First-principles data

At the GFN1-xTB (tight binding) level, CuAg₃I₄ (space group R3̄m, rhombohedral) shows a Voigt–Reuss–Hill shear modulus of 18.64 GPa, a Young's modulus (Voigt–Reuss–Hill average) of 50.87 GPa, a second-order elastic constant C11 of 85.96 GPa, a second-order elastic constant C12 of 47.02 GPa and a second-order elastic constant C13 of 53.37 GPa.
According to SevenNet-l3i5+D3(BJ) (machine-learned potential), AlY₂N₃ (space group Immm, orthorhombic) has a Voigt–Reuss–Hill shear modulus of 90.86 GPa and a Young's modulus (Voigt–Reuss–Hill average) of 231.2 GPa.
At the MACE-MPA-0 (machine-learned potential) level, PbTiSr₂O₆ (space group P4/mmm, tetragonal) shows a Voigt–Reuss–Hill shear modulus of 73.83 GPa, a Young's modulus (Voigt–Reuss–Hill average) of 186.4 GPa, a second-order elastic constant C11 of 250.9 GPa, a second-order elastic constant C12 of 70.73 GPa, a second-order elastic constant C13 of 70.17 GPa and a second-order elastic constant C33 of 254.8 GPa.
According to PET-OMAD-S (machine-learned potential), marcasite FeS₂ (space group Pnnm, orthorhombic) has a Voigt–Reuss–Hill shear modulus of 126.6 GPa, a Young's modulus (Voigt–Reuss–Hill average) of 301.7 GPa, an isotropic Poisson ratio (VRH) of 0.192, a longitudinal wave velocity of the polycrystalline aggregate of 8.060 km s⁻¹, a transverse sound velocity vt of the polycrystalline aggregate of 4.977 km s⁻¹ and a Debye temperature from elastic wave velocities of 695.2 K. Measurements on FeS2 (Pa-3) find a Poisson's ratio of 0.16 (295 K, Voigt-Reuss-Hill average of measured elastic constants), a transverse speed of sound of 5.01 km/s (from the shear modulus and density) and a Debye temperature of 645 K (from Debye-type fit to thermal expansion). Measurements on FeS2 (pyrite, Pa-3) find a shear modulus of 132.5 GPa, a Young's modulus of 286.8 GPa (298 K, average value) and a longitudinal speed of sound of 8.4 km/s.
At the SevenNet-l3i5 (machine-learned potential) level, InN (space group F4̄3m, cubic) shows a Voigt–Reuss–Hill shear modulus of 46.25 GPa, a Young's modulus (Voigt–Reuss–Hill average) of 123.6 GPa, an energy difference ΔE with respect to the wurtzite phase of 20.03 meV/atom, an isotropic Poisson ratio (VRH) of 0.336, an empirically estimated Vickers hardness of 6.983 GPa and a longitudinal wave velocity of the polycrystalline aggregate of 5.327 km s⁻¹. In experiments on InN (P63mc), the nanoindentation hardness is 8.8 GPa (295 K, nanoindentation on the basal faces).
According to PET-OMat-S (machine-learned potential), Bi₂Ba₂LiNa (space group P6̄2m, hexagonal) has a Voigt–Reuss–Hill shear modulus of 11.70 GPa, a Young's modulus (Voigt–Reuss–Hill average) of 30.02 GPa, a second-order elastic constant C11 of 30.59 GPa, a second-order elastic constant C12 of 18.07 GPa, a second-order elastic constant C13 of 16.10 GPa and a second-order elastic constant C33 of 48.78 GPa.
At the MACE-MPA-0 (machine-learned potential) level, BAl2N3 (space group P3m1) shows a Voigt–Reuss–Hill shear modulus of 95.60 GPa, a Young's modulus (Voigt–Reuss–Hill average) of 250.2 GPa, a second-order elastic constant C11 of 338.2 GPa, a second-order elastic constant C12 of 199.2 GPa, a second-order elastic constant C13 of 89.98 GPa and a second-order elastic constant C33 of 529.2 GPa.
According to GGA-PBEsol, AlSc₂N₃ (space group I4̄m2, tetragonal) has a Voigt–Reuss–Hill shear modulus of 53.21 GPa, a Young's modulus (Voigt–Reuss–Hill average) of 143.9 GPa, a second-order elastic constant C11 of 271.3 GPa, a second-order elastic constant C12 of 73.00 GPa and a second-order elastic constant C13 of 141.6 GPa.
At the SevenNet-0 (machine-learned potential) level, Sn₆CoAu₅ (space group P3̄m1, trigonal) shows a Voigt–Reuss–Hill shear modulus of 13.54 GPa, a Young's modulus (Voigt–Reuss–Hill average) of 38.39 GPa, a second-order elastic constant C11 of 90.77 GPa, a second-order elastic constant C12 of 71.52 GPa, a second-order elastic constant C13 of 67.16 GPa and a second-order elastic constant C33 of 103.2 GPa.
At the SevenNet-l3i5 (machine-learned potential) level, cubic Laves phase LuAl2 (space group Fd-3m) shows a Voigt–Reuss–Hill shear modulus of 37.26 GPa, a Young's modulus (Voigt–Reuss–Hill average) of 97.31 GPa, a second-order elastic constant C11 of 128.1 GPa, a second-order elastic constant C12 of 61.33 GPa, a second-order elastic constant C44 of 40.11 GPa and an isotropic Poisson ratio (VRH) of 0.306.
According to PET-OMat-S (machine-learned potential), Fe (space group Fm3̄m, cubic) has a Voigt–Reuss–Hill shear modulus of 99.60 GPa, a Young's modulus (Voigt–Reuss–Hill average) of 228.1 GPa, a second-order elastic constant C11 of 166.7 GPa, a second-order elastic constant C12 of 77.17 GPa, a second-order elastic constant C44 of 168.7 GPa and an isotropic Poisson ratio (VRH) of 0.145. When Fe (Im-3m) is measured, the Young's modulus is 197 GPa (refined iron). When Fe (α) is measured, the Poisson's ratio is 0.29 (298 K, isotropic solid). When Fe (α, bcc, Im-3m) is measured, the shear modulus is 84 GPa.
According to SevenNet-0 (machine-learned potential), Cd4As2S (space group P3m1) has a Voigt–Reuss–Hill shear modulus of 10.41 GPa, a Young's modulus (Voigt–Reuss–Hill average) of 27.91 GPa, a second-order elastic constant C11 of 43.09 GPa, a second-order elastic constant C12 of 25.14 GPa, a second-order elastic constant C13 of 14.23 GPa and a second-order elastic constant C33 of 70.43 GPa.
According to PET-OMat-S (machine-learned potential), Ga₂HgTe₄ (space group I4̄, tetragonal) has a Voigt–Reuss–Hill shear modulus of 15.33 GPa, a Young's modulus (Voigt–Reuss–Hill average) of 38.32 GPa, a second-order elastic constant C11 of 38.43 GPa, a second-order elastic constant C12 of 16.57 GPa, a second-order elastic constant C13 of 20.39 GPa and a second-order elastic constant C33 of 38.97 GPa.
At the PET-OMat-S (machine-learned potential) level, L12-ordered AuCu₃ (at the lattice parameters of Co₃Au) shows a Voigt–Reuss–Hill shear modulus of 53.50 GPa, a Young's modulus (Voigt–Reuss–Hill average) of 146.7 GPa, a second-order elastic constant C11 of 228.9 GPa, a second-order elastic constant C12 of 169.4 GPa, a second-order elastic constant C44 of 79.17 GPa and an isotropic Poisson ratio (VRH) of 0.371. In experiments on unstrained AuCu3 (Pm-3m), the C11 is 190.7 GPa (single crystal). In experiments on unstrained AuCu3 (fcc, Fm-3m), the Young's modulus is 114.74 GPa (polycrystal). In experiments on unstrained AuCu3 (fcc, Pm-3m), the C12 is 138.3 GPa (single crystal, ordered) and the C44 is 66.3 GPa (single crystal, ordered).
At the PET-OMat-S (machine-learned potential) level, SnCoCuAu (space group P3m1, trigonal) shows a Voigt–Reuss–Hill shear modulus of 20.23 GPa, a Young's modulus (Voigt–Reuss–Hill average) of 56.79 GPa, a second-order elastic constant C11 of 118.2 GPa, a second-order elastic constant C12 of 95.47 GPa, a second-order elastic constant C13 of 76.30 GPa and a second-order elastic constant C33 of 152.4 GPa.
At the GGA-PBE level, marcasite-type RuSb₂ shows a Voigt–Reuss–Hill shear modulus of 77.84 GPa, a Young's modulus (Voigt–Reuss–Hill average) of 190.8 GPa, an isotropic Poisson ratio (VRH) of 0.226, a longitudinal wave velocity of the polycrystalline aggregate of 5.018 km s⁻¹, a transverse sound velocity vt of the polycrystalline aggregate of 2.986 km s⁻¹ and a Debye temperature from elastic wave velocities of 352.1 K. As measured, it has a Debye temperature of 359 K (single crystal, calorimetric, specific heat).
According to PBE+D3, In₂TeSe (space group R3m, rhombohedral) (remark: doubtful) has a Voigt–Reuss–Hill shear modulus of 12.50 GPa, a Young's modulus (Voigt–Reuss–Hill average) of 32.18 GPa, a second-order elastic constant C11 of 55.25 GPa, a second-order elastic constant C12 of 17.70 GPa, a second-order elastic constant C13 of 13.72 GPa and a second-order elastic constant C33 of 33.63 GPa.
At the MACE-MPA-0 (machine-learned potential) level, 2H-GaAs (at the lattice parameters of AlAs) shows a Voigt–Reuss–Hill shear modulus of 32.57 GPa, a Young's modulus (Voigt–Reuss–Hill average) of 84.52 GPa, a second-order elastic constant C11 of 115.6 GPa, a second-order elastic constant C12 of 53.38 GPa, a second-order elastic constant C13 of 35.77 GPa and a second-order elastic constant C33 of 146.0 GPa. Measurements on unstrained GaAs (F-43m) find a Young's modulus of 123 GPa. Measurements on unstrained GaAs (zincblende, F-43m) find a shear modulus of 48.8 GPa (isotropic polycrystal average).
At the MACE-MPA-0 (machine-learned potential) level, LiSrNb2O6 (space group Cmmm) shows a Voigt–Reuss–Hill shear modulus of 80.62 GPa, a Young's modulus (Voigt–Reuss–Hill average) of 205.9 GPa, an isotropic Poisson ratio (VRH) of 0.277, a longitudinal wave velocity of the polycrystalline aggregate of 7.322 km s⁻¹, a transverse sound velocity vt of the polycrystalline aggregate of 4.067 km s⁻¹ and a Debye temperature from elastic wave velocities of 576.1 K.
According to PET-OMAD-S (machine-learned potential), PbCsClI₂ (space group Pmmm, orthorhombic) has a Voigt–Reuss–Hill shear modulus of 4.37 GPa, a Young's modulus (Voigt–Reuss–Hill average) of 12.06 GPa, an isotropic Poisson ratio (VRH) of 0.379, a longitudinal wave velocity of the polycrystalline aggregate of 2.126 km s⁻¹, a transverse sound velocity vt of the polycrystalline aggregate of 0.938 km s⁻¹ and a Debye temperature from elastic wave velocities of 90.66 K.
According to SevenNet-l3i5 (machine-learned potential), AlGaScN₃ (space group Cmmm, orthorhombic) has a Voigt–Reuss–Hill shear modulus of 124.5 GPa, a Young's modulus (Voigt–Reuss–Hill average) of 313.0 GPa, a highest Γ-point phonon frequency of the simulation cell of 709.3 1/cm and a relative energy E_rel (reference: I4mm ordering) of 9.907 meV/atom.
At the GGA-PBEsol level, Sn₃ZrSe₈ (space group R3̄m, rhombohedral) (at the lattice parameters of ZrSn₃S₈) shows a Voigt–Reuss–Hill shear modulus of 21.11 GPa, a Young's modulus (Voigt–Reuss–Hill average) of 56.45 GPa, a second-order elastic constant C11 of 90.70 GPa, a second-order elastic constant C12 of 43.51 GPa, a second-order elastic constant C13 of 42.44 GPa and a second-order elastic constant C33 of 81.85 GPa.
At the PET-OMat-S (machine-learned potential) level, GeVN₂ (space group R3̄m, rhombohedral) shows a Voigt–Reuss–Hill shear modulus of 106.2 GPa, a Young's modulus (Voigt–Reuss–Hill average) of 245.6 GPa, a second-order elastic constant C11 of 296.7 GPa, a second-order elastic constant C12 of 46.14 GPa, a second-order elastic constant C13 of 39.42 GPa and a second-order elastic constant C33 of 234.5 GPa.
At the GFN1-xTB (tight binding) level, SiC (space group P6̄m2, hexagonal) shows a Voigt–Reuss–Hill shear modulus of 121.5 GPa, a Young's modulus (Voigt–Reuss–Hill average) of 302.5 GPa, a second-order elastic constant C11 of 375.7 GPa, a second-order elastic constant C12 of 113.6 GPa, a second-order elastic constant C13 of 88.92 GPa and a second-order elastic constant C33 of 447.4 GPa. In experiments on SiC (4H, P63mc), the Young's modulus is 480 GPa (single crystal, 298 K, p-type layer, doubly-clamped beams, resonant beam frequency). In experiments on SiC (α, P63mc), the shear modulus is 165 GPa.
At the SevenNet-0 (machine-learned potential) level, Zn5HgS6 (space group P3m1) shows a Voigt–Reuss–Hill shear modulus of 26.35 GPa, a Young's modulus (Voigt–Reuss–Hill average) of 69.74 GPa, a second-order elastic constant C11 of 106.5 GPa, a second-order elastic constant C12 of 47.66 GPa, a second-order elastic constant C13 of 41.13 GPa and a second-order elastic constant C33 of 118.5 GPa.
According to GFN1-xTB (tight binding), Al₅InP₂As₄ (space group Pmm2, orthorhombic) has a Voigt–Reuss–Hill shear modulus of 25.68 GPa, a Young's modulus (Voigt–Reuss–Hill average) of 68.42 GPa, an isotropic Poisson ratio (VRH) of 0.332, an empirically estimated Vickers hardness of 3.878 GPa, a longitudinal wave velocity of the polycrystalline aggregate of 5.183 km s⁻¹ and a transverse sound velocity vt of the polycrystalline aggregate of 2.598 km s⁻¹.
According to DFT-LDA, Sc2GaAlO6 (space group Cm) has a Voigt–Reuss–Hill shear modulus of 68.02 GPa, a Young's modulus (Voigt–Reuss–Hill average) of 180.2 GPa, an isotropic Poisson ratio (VRH) of 0.325, a longitudinal wave velocity of the polycrystalline aggregate of 7.705 km s⁻¹ and a transverse sound velocity vt of the polycrystalline aggregate of 3.922 km s⁻¹.
At the GGA-PBEsol level, rutile SnO₂ (space group P4₂/mnm, tetragonal) shows a Voigt–Reuss–Hill shear modulus of 88.17 GPa, a Young's modulus (Voigt–Reuss–Hill average) of 229.2 GPa, a second-order elastic constant C11 of 229.5 GPa, a second-order elastic constant C12 of 161.5 GPa and a second-order elastic constant C13 of 143.3 GPa. Experimentally, it has a shear modulus of 98 GPa (polycrystal, ultrasonic), a Young's modulus of 263 GPa (298 K), a C11 of 262 GPa (single crystal, ultrasonic pulse superposition), a C12 of 177.2 GPa (single crystal) and a C13 of 155.5 GPa (single crystal).
At the PET-OMAD-S (machine-learned potential) level, HfSrSb₂Te₂ (space group P4mm, tetragonal) shows a Voigt–Reuss–Hill shear modulus of 24.66 GPa, a Young's modulus (Voigt–Reuss–Hill average) of 63.44 GPa, a second-order elastic constant C11 of 90.03 GPa, a second-order elastic constant C12 of 67.86 GPa, a second-order elastic constant C13 of 26.87 GPa and a second-order elastic constant C33 of 56.29 GPa.
At the SevenNet-0 (machine-learned potential) level, Ti₂LaNaO₆ (space group P4/mmm, tetragonal) shows a Voigt–Reuss–Hill shear modulus of 83.52 GPa, a Young's modulus (Voigt–Reuss–Hill average) of 215.8 GPa, a second-order elastic constant C11 of 302.1 GPa, a second-order elastic constant C12 of 94.47 GPa, a second-order elastic constant C13 of 117.6 GPa and a second-order elastic constant C33 of 295.0 GPa.
According to GGA-PBEsol, LiSbTe₂ (space group R3̄m, rhombohedral) has a Voigt–Reuss–Hill shear modulus of 21.84 GPa, a Young's modulus (Voigt–Reuss–Hill average) of 54.29 GPa, a second-order elastic constant C11 of 72.03 GPa, a second-order elastic constant C12 of 19.72 GPa and a second-order elastic constant C13 of 21.89 GPa.
At the MACE-MPA-0 (machine-learned potential) level, YTlSSe (space group R3m) shows a Voigt–Reuss–Hill shear modulus of 21.71 GPa, a Young's modulus (Voigt–Reuss–Hill average) of 54.25 GPa, a second-order elastic constant C11 of 71.39 GPa, a second-order elastic constant C12 of 18.60 GPa, a second-order elastic constant C13 of 20.26 GPa and a second-order elastic constant C33 of 64.00 GPa.